- YTi2Ga2 (space group I4/mmm), (100) surface, 6.0 Å film: HISS workfunction 3.6 eV
- 1T''-vanadium ditelluride, sheet, 1 layer: rVV10 workfunction 4.8 eV [experiment: VTe2 (P-3m1): work function = 4.7 eV (film, 1 layer, (001) face, 300 K, synchrotron photoemission)]
- CaIrSn3 (space group I4mm), (100) surface, 9.5 Å film: PBEsol workfunction 4.1 eV
- (101) CaLa4Y surface (space group P4/mmm, tetragonal), 10.7 Å film: r2SCAN workfunction 2.9 eV